Compound	Space group	System	Method	Remark	Result	observed
TaMoSe4	P-6m2	neutral vacant Mo site (Va_Mo), supercell of 24 atoms	rev-vdW-DF2	-	electronic DOS in a window of about ±0.4 eV centered on the Fermi energy 0.722 states/eV per atom	-
D019 WIr3	P63/mmc	(0001) facet, t_film = 6.6 Å	GGA-PBEsol	-	work function Φ 5.50 eV	-
AlIn3N4	P-43m	-	SevenNet-l3i5 (machine-learned potential)	-	shear sound speed (polycrystalline) 3.130 km s⁻¹; θD^el 427.2 K	-
NbMoS4	C2/m	ultrathin sheet, 1 ML	PBE+D3(BJ)	-	electronic DOS in a window of about ±0.2 eV centered on the Fermi energy 0.521 states/eV per atom	-
Pb7S6Se	C2/m	(110) facet, t_film = 8.3 Å	r²SCAN	-	IP 4.86 eV	-
Mg2Zn2SnSiO8	Imm2	-	r²SCAN	-	effective mass of electrons 0.31 m₀	-
fluorite-type barium chloride	-	-	GGA-PBEsol	-	lattice constant a 7.223 Å; crystal density 3.670 g cm⁻³; mean nearest-neighbor separation 3.128 Å; mean separation ⟨d⟩ between barium and its 8 closest neighbors 3.128 Å	a = 7.34 Å (fluorite); BaCl2 (Pnma): density = 3.8 g/cm³ (specific gravity)
InGaPAs	R3m	Ge-for-In substitution (Ge_In), substitution level 1/7	TASK	doubtful: the moment doesn't fit the electron count, so bands are partly filled on this k-mesh	net magnetic moment of the simulation cell (spin only) 0.557 μ_B; largest atomic spin magnetic moment 0.069 μ_B	-
ThCr2Si2-type BaPd2As2	I4/mmm	-	GGA-PBE	-	calculated band gap Eg 0.00 eV	band gap = 0 eV (a metal, no gap)
K2ZnTe2	Ibam	-	GGA-PBE	-	cell volume per atom 36.8 Å3/atom	-
TaSiC2	P3m1	neutral vacant Ta site (Va_Ta), supercell size: 36 atoms, reference: pure elements	GGA-PBEsol	-	E_f 3.10 eV	-
CdI2-type hafnium diselenide	-	ultrathin sheet, 2L	LDA	-	conduction band minimum below the vacuum level 5.31 eV	-
Zn2Zr4NiPdIn2	Amm2	-	GGA-PBE	-	mean separation ⟨d⟩ between palladium and its 9 closest neighbors 2.798 Å	-
orthorhombic germanium selenide	-	ultrathin sheet, 3L	PBE0@PBE	-	IP 5.24 eV	GeSe (orthorhombic (GeS-type, Pnma)): ionisation energy = 5.47 eV (photoemission)
Hf2CN	C2/m	neutral vacant Hf site (Va_Hf) (site 1 of 3), supercell of 24 atoms	GGA-PBE	-	electronic DOS in a window of about ±0.4 eV centered on the Fermi energy 0.295 states/eV per atom	-
ScTlS2	P63/mmc	Sn-for-Sc substitution (Sn_Sc), doped with 12.5% tin	GGA-PBEsol	doubtful: the moment doesn't fit the electron count, so bands are partly filled on this k-mesh	net magnetic moment of the simulation cell (spin only) 0.598 μ_B; largest atomic spin magnetic moment 0.147 μ_B	-
Hf2ZrSe4Te2	C2/m	-	r²SCAN+D3(BJ)	-	E_form -1.37 eV atom⁻¹	-
Sn3C2Ge	P3m1	(11-20) facet, t_film = 3.7 Å	LDA	-	conduction band minimum below the vacuum level 4.38 eV	-
germania	-	slab model of the (0001) surface, t ≈ 10 Å, outermost O atoms replaced with Se	GGA-PBEsol	-	conduction band minimum below the vacuum level 5.32 eV	-
ZrTi2N3	Immm	(001) surface, 4.6 Å film	GGA-PBEsol	-	work function Φ 3.37 eV	-
CoAuCuIn	F-43m	Al-for-Au substitution (Al_Au), doped with 12.5% aluminum	LDA	doubtful	net magnetic moment of the simulation cell (spin only) 0.007 μ_B; largest atomic spin magnetic moment 0.001 μ_B; degree of spin polarisation around EF -11.63 %	-
In3Al6CN8	P1	large pair separation	HSE	doubtful	calculated largest Eg near the Fermi energy 0.972 eV	-
Sc2S3	C2/m	(010) surface, 10.9 Å film	GGA-PBEsol	-	conduction band minimum below the vacuum level 4.21 eV	-
Y2H6P3F3	P321	-	GGA-PBE	-	lattice constant a 6.725 Å; c-axis length 5.977 Å	-
BaBiO2Cl	Cmcm	(100) surface, 5.8 Å film	LDA	-	IP 6.45 eV	-
Ge3Si3N8	P-6	neutral Si vacancy, 28-atom cell	GGA-PBE	doubtful: the moment doesn't fit the electron count, so bands are partly filled on this k-mesh	net magnetic moment of the simulation cell (spin only) 3.52 μ_B; largest atomic spin magnetic moment 0.356 μ_B	-
Ga2SeS	-	ultrathin sheet	LDA	-	IP 6.13 eV	-
PbSnSSe	R3m	Bi-for-Sn substitution (Bi_Sn), substitution level 1/7	r²SCAN	doubtful: it includes the strain energy of another functional's geometry	substitution energy E_sub 0.77 eV	-
TiNbH4	R-3m	neutral vacant H site (Va_H) (4-fold site), supercell size: 24 atoms, reference: pure elements	revPBE	doubtful: it includes the strain energy of another functional's geometry	E_f 0.31 eV	-
A15 Nb3Ga	Pm-3n	-	GGA-PBE	-	E_form -0.19 eV atom⁻¹	-
HfSiO4	F-43m	neutral Si vacancy, 24-atom cell, from the pure elements	GGA-PBEsol	-	E_f 17.29 eV	-
Fe2Co	Fmmm	-	AM05	-	calculated band gap Eg 0.00 eV	-